Simulation summary

When La2ScTl9 (P-3m1, #164) is calculated with WC, the DOS near E_F (about ±0.4 eV) is 0.567 states/eV per atom.
We ran PBEsol on cubic perovskite PbSnO3 (Pm-3m) and found that its length of lattice vector a is 4.066 Å.
We ran PBEsol on a neutral S vacancy in O3-type NaCrS2 (R-3m) (28-atom cell) and found that its calculated max. energy gap near E_F is 0.365 eV and its calculated energy separation between the highest filled and lowest empty states is 0.230 eV.
Experiment gives undoped MgGeO3 (Pbca) an optical gap of 5.68 eV (polycrystal, 295 K, diffuse reflectance). When Ge_Mg^0 in MgGeO3 (C2/m, #12) (30-atom cell) is calculated with LDA, the calculated max. energy gap near E_F is 1.100 eV and the calculated energy separation between the highest filled and lowest empty states is 0.982 eV.
In the lab, Cu2O (cuprite, Pn-3m) shows a band gap of 2.0 eV. When Cu2O (R-3m, #166) is calculated with PBEsol, the calculated max. energy gap near E_F is 1.094 eV and the calculated energy separation between the highest filled and lowest empty states is 1.094 eV.
When Ag_Au in CaAu2Cd (Fm-3m, #225) (1 in 16) is calculated with PBEsol, the energy of substitution is 0.5 eV.
When the (100) surface of tetragonal YOF (P4/nmm) (9.5 Å film) is calculated with LDA (remark: doubtful: it includes the strain energy of another functional's geometry), the E_surf is 1.3 J m-2.
We ran HSE06@PBE on PbAl2SnO6 (R3, #146) and found that its calculated energy separation between the highest filled and lowest empty states is 2.363 eV.
When Si_Ge^0 (site 2 of 5) in ordered Sn0.25Ge0.625Si0.125 (R3m, #160) (32-atom cell, from the pure elements) is calculated with PET-OMat-S (machine-learned potential), the formation energy is 0.1 eV.
When v_Cr^0 in Cr2O3 (R-3c, #167) (40-atom cell, Cr-rich) is calculated with PBEsol, the formation energy is 3.6 eV.
When a (100) slab of TiNiSi2 (about 8 Å thick (on the ordered crystal's own axes), with Nb for the outermost Ti) is calculated with r²SCAN, the work function Φ is 4.4 eV.
We ran rSCAN on the (0001) surface of α-quartz GeO2 (P3221) (9.5 Å film) (remark: doubtful: it includes the strain energy of another functional's geometry) and found that its E_surf is 0.9 J m-2.
When the (001) surface of MnP-type IrSi (Pnma) (12.5 Å film) is calculated with PBEsol, the DOS near E_F (about ±0.2 eV) is 0.463 states/eV per atom.
We ran PBE on C_N (site 5 of 8) in ordered Si0.5Ge2.5N4 (Pm, #6) (1 in 16) and found that its length of lattice vector a is 8.020 Å, its b-axis lattice constant is 3.090 Å, its lattice constant c is 8.078 Å, its average nearest-neighbor distance at the 3-coordinate dopant site is 1.898 Å and its relative change in volume per atom is 1.091 %.
When MgAl4(010) (P-1, #2) (18.8 Å film) is calculated with PBE+D2 (remark: doubtful: it includes the strain energy of another functional's geometry), the E_surf is 1.1 J m-2.
We ran LDA on SnGe (F-43m) (remark: doubtful: it includes the strain energy of another functional's geometry) and found that its formation energy per atom is 0.0 eV per atom.